Computed values

With TM, we obtain for Ca3AgAl3Sn2 (P-62m) a density of electronic states g(E) within roughly 0.2 eV on either side of the Fermi level of 0.280 states/eV per atom.

Calculations on A15 V3Au (+0.8% biaxial strain in the (110) plane) with DFT (r2SCAN) yield a lowest zone-center optical phonon frequency (negative if imaginary) of 81.60 cm^-1.

Calculations on LuZn2In (Fm-3m) with TM yield a density of electronic states g(E) within roughly 0.2 eV on either side of the Fermi level of 0.215 states/eV per atom and an average Fermi velocity of 5.689 10⁵ m/s.

Calculations on MgY2O4 (Imma) with DFT (r2SCAN) yield a formation energy from the elements of -3.47 eV per atom.

Calculations on ZrMn2As2 (I4/mmm) with DFT (r2SCAN) yield a lowest zone-center optical phonon frequency (negative if imaginary) of 108.8 cm^-1.

Calculations on CuSb2 (Pnnm) with PET-OMAD-S (machine-learned potential) yield a lowest zone-center optical phonon frequency (negative if imaginary) of 64.39 cm^-1.

With rev-vdW-DF2, we obtain for Ga3AlNAs3 (Pmm2) a formation energy from the elements of -0.22 eV per atom.

With PET-OMAD-S (machine-learned potential), we obtain for C11b Ti2Pd (-1.5% uniaxial strain along [100]) a volume of 15.5 Å^3/atom. Experiment gives unstrained Ti2Pd (I4/mmm) a volume of 16.00 Å³/atom (diffraction).

With r2SCAN+rVV10, we obtain for ZrTi2Ru (P4/mmm) a density of electronic states g(E) within roughly 0.2 eV on either side of the Fermi level of 0.946 states/eV per atom and an average Fermi velocity of 3.289 10⁵ m/s.

With MACE-MPA-0+D3(BJ) (machine-learned potential), we obtain for In2BP3 (Imm2) a modulus of rigidity (Hill average) of 25.78 GPa, a Young's modulus (Voigt–Reuss–Hill average) of 69.37 GPa, an isotropic Poisson ratio (VRH) of 0.346, an empirically estimated Vickers hardness of 3.892 GPa, a longitudinal wave speed cL in a polycrystal of 4.885 km/s and a transverse wave speed cT in a polycrystalline solid of 2.373 km/s.

With hybrid DFT (HSE06), we obtain for Si4C3Ge (Pmm2) a theoretical Eg of 0.00 eV.

Calculations on M'-LuTaO4 (P2/c) (+1.2% biaxial strain in the (100) plane) with DFT (r2SCAN) yield a unit cell dimension a of 5.018 angstrom, a cell parameter along the b axis of 5.492 angstrom, a cell parameter along the c axis of 5.296 angstrom, a theoretical density of 9.609 g/cm3, an average nearest-neighbor distance of 1.970 angstrom and a shortest bond length from Ta to its first coordination sphere of 1.871 angstrom. Experiment gives LuTaO4 (M'-type fergusonite, P2/a, P2/c) a = 5.237, b = 5.424, c = 5.058 Å (ceramic, P2/a setting, powder XRD, on the paper's own axes). Experiment gives unstrained LuTaO4 (phase not stated) a density of 9.75 g/cm³.